C3H7MgNO7 (P212121): theory against experiment

Volume: calculated: r2SCAN+rVV10 9.75 Å³/atom | measured: 10.13 Å³/atom (293 K, diffraction)